{"formula": "Li2SrCaF6", "sg": "No. 11", "xc": "r²SCAN", "net moment [μB per atom]": 0.00}
{"formula": "Ba2EuSbO6", "sg": "No. 148", "xc": "the Hubbard-I limit (on PBEsol, with multiplets scaled to measurement)", "charge-transfer energy from the filled bands to the 4f shell [eV]": 3.3, "valence of the lanthanide in the Hubbard-I limit": 3}
{"formula": "half-Heusler MgCuSb", "sg": "F-43m", "xc": "r²SCAN", "volume [Å³ per atom]": 19.7, "measured": "volume = 19.55 Å³/atom (diffraction)"}
{"formula": "SiH3Cl", "sg": "No. 14", "xc": "r2SCAN+D4", "energy of formation [eV per atom]": -0.38}
{"formula": "Li(NH3)Br", "sg": "No. 4", "xc": "optB86b-vdW", "volume [Å³ per atom]": 13.3}
{"formula": "Ba3NiRuSbO9", "sg": "No. 164", "xc": "r2SCAN+U", "volume [Å³ per atom]": 13.9}
{"formula": "Li2V(PO4)F2", "sg": "No. 5", "xc": "r²SCAN", "largest atomic moment [μB]": 1.55, "magnetisation [T]": 0.00}
{"formula": "TiNb3", "sg": "No. 123", "case": "ISPIN = 1", "xc": "PBE", "density [g/cm³]": 7.58, "cohesive energy [eV/atom]": 6.53, "states at Fermi level [per eV per atom]": 1.80}
{"formula": "Fe2PtGa", "sg": "P4/mmm", "case": "double counting: fixed, kelvin: 600", "xc": "PBEsol+DMFT at 600 K with a fixed double counting, paramagnetic", "paramagnet's gap by DMFT [eV]": 0.0, "paramagnet's largest lasting local moment along one axis by DMFT [μB]": 2.3, "largest instantaneous local moment along one axis by DMFT [μB]": 2.59}
{"formula": "NiCoFe2Se8", "sg": "No. 14", "xc": "r2SCAN+rVV10", "energy of formation [eV per atom]": -0.33}
{"formula": "K2NaSc3Zr2O10", "sg": "No. 8", "xc": "r2SCAN+rVV10", "bulk modulus [GPa]": 78}
{"formula": "Tl5Nb2S4Cl9", "sg": "Immm", "xc": "r2SCAN+rVV10", "bulk modulus [GPa]": 26}